Crystal; Symmetry; Theory; Result; experimental value
Sr22Nb10O47; P1; r2SCANh; "calculated minimum vertical gap between the valence and conduction bands 4.09 eV; calculated band gap with SOC 4.00 eV; calculated density 4.93 g/cc; decomposition energy (negative if stable) 60 meV atom⁻¹"; -
BaZn7O8; P3m1; hybrid DFT (HSE06); "calculated minimum vertical gap between the valence and conduction bands 2.63 eV; calculated band gap with SOC 2.50 eV; calculated density 5.68 g/cc; decomposition energy (negative if stable) 103 meV atom⁻¹"; -
orthorhombic tin telluride SnTe; Pnma, orthorhombic; HSE06+D3; "calculated minimum vertical gap between the valence and conduction bands 0.79 eV; calculated density 6.92 g/cc; decomposition energy (negative if stable) 6 meV atom⁻¹"; "SnTe (NaCl structure, Fm-3m): density 6.51 g/cm³; SnTe (NaCl type, Fm-3m): band gap 0.3 eV"
Cd2P3Cl; C2/c; hybrid DFT (HSE06); "calculated minimum vertical gap between the valence and conduction bands 2.36 eV; calculated band gap with SOC 1.92 eV; calculated density 4.27 g/cc; decomposition energy (negative if stable) 9 meV atom⁻¹"; band gap 1.87 eV (powder)
tetragonal B₂AsP; I4̄2d, tetragonal; HSE06+D3; "calculated minimum vertical gap between the valence and conduction bands 2.01 eV; calculated density 4.35 g/cc; decomposition energy (negative if stable) 3 meV atom⁻¹"; -
monoclinic ScVO₂(TeO₃)₂; P2₁/c, monoclinic; hybrid DFT (HSE06); "calculated minimum vertical gap between the valence and conduction bands 3.77 eV; calculated density 4.16 g/cc; decomposition energy (negative if stable) 39 meV atom⁻¹"; density 4.742 g/cm³ (calculated from unit cell)
orthorhombic LiGeNbO₅; Pnma, orthorhombic; hybrid DFT (HSE06); "calculated minimum vertical gap between the valence and conduction bands 5.42 eV; calculated band gap with SOC 5.24 eV"; -
triclinic In₃AsSe₆; P1̄, triclinic; r2SCAN+rVV10; calculated minimum vertical gap between the valence and conduction bands 1.54 eV; -
monoclinic Cu₂CdSnSeS₃; Cm, monoclinic; hybrid DFT (HSE06); "calculated minimum vertical gap between the valence and conduction bands 1.00 eV; calculated band gap with SOC 0.98 eV"; -
tetragonal copper cadmium gallium telluride CuCd₂GaTe₄; I4̄, tetragonal; hybrid DFT (HSE06); calculated minimum vertical gap between the valence and conduction bands 1.31 eV; -
tetragonal SrBiS₂F; P4/nmm, tetragonal; rev-vdW-DF2; calculated minimum vertical gap between the valence and conduction bands 0.79 eV; optical gap 1.07 eV (at an unstated temperature, by optical absorption, on a powder)
monoclinic ZnC₂O₄; P2₁/c, monoclinic; hybrid DFT (HSE06); calculated minimum vertical gap between the valence and conduction bands 5.18 eV; -